DFT results

| Compound | Space group | Case | Functional | Remark | Result | measured |
|---|---|---|---|---|---|---|
| monoclinic CdCa₂I₆ | C2/m | 2D form, 1L | LDA | - | computed smallest direct gap 2.712 eV | - |
| tetragonal Pd₂La₂O₅ | P4₂/m | - | HISS | - | computed smallest direct gap 4.013 eV | - |
| SrTe | P63/mmc | - | HISS+SOC | - | computed smallest direct gap 2.926 eV | SrTe (Fm-3m): smallest direct gap = 3.6 eV (optical spectroscopy) |
| lithium tungstate(IV) | - | (100) facet, film 9.8 angstroms in thickness | sX-LDA | - | computed smallest direct gap 4.968 eV | - |
| TlSe-type GaInSe₂ | I4/mcm | (100) facet, film 4.0 angstroms in thickness | LDA | doubtful: the gap is so narrow that the bands may be crossed or inverted | computed smallest direct gap 0.161 eV | - |
| orthorhombic Ag₂RbCl₃ | Immm | (100) facet, film 8.5 angstroms in thickness | HSE06 | - | computed smallest direct gap 3.888 eV | - |
| monoclinic Pb₂UTeO₈ | P2₁/c | (001) facet, film 7.9 angstroms in thickness | r²SCAN+rVV10 | - | computed smallest direct gap 2.020 eV | - |
| LiBr | - | (11-20) film, about 8 Å thick, with I for the outermost Br | MS2 | - | computed smallest direct gap 5.308 eV | - |
| BaSnNb2O8 | C2/m | (100) surface, 9.0 Å film | vdW-DF3-opt2 | - | computed smallest direct gap 1.678 eV | - |
| TlYGeBr₆ | - | (112̄0) thin film, thickness t ≈ 14 Å (ordered-cell indices), Cl substitution at the outermost Br sites | HSE06 | - | computed smallest direct gap 4.180 eV | - |
| monoclinic BiTe₂ | C2/m | 2D form, thickness of 3 layers | HISS | - | computed smallest direct gap 1.105 eV; hole mass (harmonic mean over directions) 0.157 m_e | - |
| anticotunnite lithium oxide | - | (010) facet, film 9.3 angstroms in thickness | HSE06 | - | computed smallest direct gap 3.768 eV | - |
| monoclinic Ge₂Si₃ | C2/c | (110) facet, film thickness: 14.0 Å, termination: H | HSEsol | - | computed smallest direct gap 2.271 eV | - |
| CaSn2S5 | Pmmn | sheet, 2 layers | GW (G0W0@PBEsol) | - | computed smallest direct gap 2.842 eV | - |
| PdTl2Br2Cl4 | I4/mmm | (100) surface, 10.4 Å film | HSE06 | - | computed smallest direct gap 1.817 eV | - |
| hexagonal sodium peroxide (NaO) | P6₃/mmc | (112̄0) facet, film 3.7 angstroms in thickness | HISS | - | computed smallest direct gap 3.170 eV | - |
| trigonal Zn₂CaSrSi₂ | P3̄m1 | (112̄0) facet, film 8.4 angstroms in thickness | PBEsol | - | computed smallest direct gap 0.492 eV | - |
| orthorhombic Ca₂GeS₄ | Fddd | (001) facet, film 11.3 angstroms in thickness | LDA | - | computed smallest direct gap 2.050 eV | - |
| monoclinic SnCsF₂Br | Cm | (010) facet, film 3.6 angstroms in thickness | HSE12s | - | computed smallest direct gap 3.936 eV | - |
| monoclinic Sn₂Ge₃S₂Se₃ | Cm | (010) facet, film 4.0 angstroms in thickness | HSEsol | - | computed smallest direct gap 1.662 eV | - |
| rhombohedral TiLu₂MgO₆ | R3̄ | - | HSE06 | - | computed smallest direct gap 5.172 eV | - |
| triclinic NbCuO₃ | P1̄ | - | HSE06 | - | computed smallest direct gap 2.556 eV | NbCuO3 (C2/m): smallest direct gap = 2.09 eV (powder, diffuse reflectance) |
| tetragonal CdTlF₂Br | P4mm | 2D form, 1L | r²SCAN+rVV10 | - | computed smallest direct gap 1.022 eV | - |
| Pb5Se2Te3 | Immm | (100) surface, 4.4 Å film | HISS | doubtful: the cells may differ in a second way, such as a distortion that only some of them made, so their differences needn't come from the stated change | computed smallest direct gap 1.780 eV | - |
| RaCd2P2 | P-3m1 | - | HSE06 | - | computed smallest direct gap 1.204 eV; hole mass (harmonic mean over directions) 0.197 m_e | - |
| ZnSnAsSb | Cc | - | HSE06 | - | computed smallest direct gap 0.436 eV | - |
| BaMgO2 | Pnma | (001) surface, 12.0 Å film | sX-LDA | - | computed smallest direct gap 4.050 eV | - |
| monoclinic InAgMgSe₃ | Cm | (010) facet, film 8.5 angstroms in thickness | HSE06 | - | computed smallest direct gap 2.399 eV | - |
| orthorhombic Mg₂SSe | Pmmn | (100) facet, film 3.8 angstroms in thickness | r2SCAN | - | computed smallest direct gap 2.499 eV | - |
| orthorhombic CaO₃ | Aea2 | - | BEEF-vdW | - | computed smallest direct gap 2.755 eV | - |
| TlCl | Fm-3m | (110) surface, 11.2 Å film | sX-LDA | - | computed smallest direct gap 2.498 eV | bulk TlCl (Pm-3m): smallest direct gap = 3.42 eV |
| Tl₂Se₅ | - | (010) thin film, roughly 12 Å in thickness, outermost Se sites occupied by S | HSE06 | - | computed smallest direct gap 1.063 eV | - |